Calculated properties

crystal  space group  functional  calculated least direct gap [eV]  lab value
CuIn5S8  F-43m  HSE06 hybrid DFT  1.24  CuIn5S8 (alloy, Fd-3m): smallest direct gap = 1.62 eV (300 K, photoresponse edge of a surface barrier)